Simulation summary

Zn<sub>3</sub>MgCd<sub>2</sub>S<sub>6</sub> in P1 by DFT-r2SCAN => atomic volume 21.9 Å3/atom
ScZrNi4Al2 in P-6m2 by BLYP => formation energy per atom -0.68 eV atom⁻¹
ZnPb<sub>2</sub>SeTe<sub>2</sub> in I-4m2 by DFT-PBEsol => atomic volume 36.8 Å3/atom
Ga<sub>2</sub>In<sub>2</sub>As<sub>3</sub>Sb in P3m1, biaxial ε<sub>∥</sub> = -0.5%, (0001) plane by DFT-r2SCAN => computed VBM–CBM gap 0.00 eV
Au<sub>3</sub>BaGe in I4mm by DFT-PBEsol => density of states within about 0.2 eV of the Fermi energy 0.395 states/eV per atom, isotropically averaged Drude plasma energy 3.803 eV, ab-plane unscreened plasma frequency 3.772 eV, c-axis Drude plasma frequency 3.864 eV, (ρλ)_avg over directions 20.42 10⁻¹⁶ Ω m², in-plane ρ<sub>0</sub> × λ (⊥ c) 20.21 10⁻¹⁶ Ω m²
ScInN2 in P-4m2, +0.75% uniaxial strain along [001] by DFT-HSE06 => computed minimum vertical band gap 2.901 eV
rhombohedral alite (tricalcium silicate), biaxial ε<sub>∥</sub> = -2.4%, (10-10) plane by rigid-ion Morse (force field) => atomic volume 13.6 Å3/atom; vs experiment: unstrained Ca3SiO5 (R3m): volume 13.10 Å³/atom (diffraction)
SnSiO<sub>4</sub> in C222<sub>1</sub> by WC => conduction-band effective mass 0.55 m₀
Ni<sub>3</sub>Co in R-3m, biaxial ε<sub>∥</sub> = +2.4%, (0001) plane by PBEsol+SOC => total magnetic moment per atom 0.90 μ_B/atom; vs experiment: unstrained Ni3Co (alloy, Fm-3m): saturation moment per atom 0.9625 μB (magnetic induction)
Tl<sub>3</sub>Pd<sub>2</sub> in P-3m1 by DFT-PBEsol (remark: without LO-TO splitting) => highest Γ-point phonon frequency 148 cm^-1
SnCsTe<sub>2</sub>S in P1 by TASK => hole effective mass m<sub>h</sub>* harmonically averaged over directions 0.740 m₀
In3N2As in P3m1 by r2SCAN-L => atomic volume 19.4 Å3/atom